[r2SCAN meta-GGA] MoPt4 (I4/m, tetragonal), +1.2% biaxial strain in the (001) plane: calculated VBM–CBM gap = 0.00 eV
[r2SCAN meta-GGA] La4Pt2Pd2As3P (C2, monoclinic): V/N = 22.2 Å^3/atom
[DFT (PBEsol)] Mn2Ga5 (P4/mbm, tetragonal), -4.5% biaxial strain in the (001) plane, other dimensions held: calculated VBM–CBM gap = 0.00 eV
[r2SCAN+rVV10] CuRhNi2Al2 (Amm2, orthorhombic): V/N = 12.1 Å^3/atom
[PET-OMAD-S (machine-learned potential)] Hf3ScBi2As2 (P3m1): bulk modulus = 98 GPa
[DFT (PBEsol)] Gd2Mn2O7 (C2/m, monoclinic), -2.4% uniaxial strain along [100]: largest Gd–ligand distance in the first coordination shell = 2.312 Å, average transverse strain = 1.254 %
[DFT-LDA] Cr3B4 (Immm, orthorhombic), at 12 GPa: mean density of states in a window of roughly ±0.2 eV centred on EF = 0.618 states/eV per atom
[HSE06 hybrid DFT] Li2InGaSe2Te2 (Fmm2, orthorhombic): V/N = 27.7 Å^3/atom
[r2SCAN meta-GGA] K2ZrF6 (P-62m, hexagonal): V/N = 13.8 Å^3/atom; vs experimental value: K2ZrF6 (Cmcm): volume 14.46 Å³/atom (diffraction)
[PBEsol+SOC] FeCo2Sn (P4/mmm, tetragonal), +1.6% biaxial strain in the (001) plane: mean density of states in a window of roughly ±0.2 eV centred on EF = 0.825 states/eV per atom, maximum local spin moment = 2.832 Bohr magnetons, maximum absolute m_orb over all atomic sites = 0.078 Bohr magnetons
[DFT (PBEsol)] MgZn5O6 (C222, orthorhombic), +1.6% biaxial strain in the (010) plane, other dimensions held (remark: doubtful: the pseudopotential, basis or grid may have caused an error): electron effective mass = 0.17 mₑ
[PBEsol+D3] LuCuCdAs2 (P3m1, trigonal), on the lattice of LuCuZnAs2: calculated VBM–CBM gap = 0.00 eV
[HSE06+D3] alpha-O (C2/m, monoclinic): electron effective mass = 2.17 mₑ
[rev-vdW-DF2] Li2RhGa (F-43m), -1.2% biaxial strain in the (001) plane: mean density of states in a window of roughly ±0.2 eV centred on EF = 0.333 states/eV per atom, Fermi velocity averaged over the Fermi surface = 7.641 10⁵ m/s, energy difference ΔE with respect to the unstrained lattice = 1.143 meV per atom, mean biaxial stress (tension positive) = -1.051 GPa
[r2SCAN meta-GGA] Ru4CoPtAl6 (P4/mmm, tetragonal), -0.5% biaxial strain in the (001) plane: mean density of states in a window of roughly ±0.4 eV centred on EF = 0.548 states/eV per atom, energy difference ΔE with respect to the unstrained lattice = 0.796 meV per atom, mean biaxial stress (tension positive) = -1.871 GPa
[rVV10] SbPS (P4/nmm, tetragonal): V/N = 21.1 Å^3/atom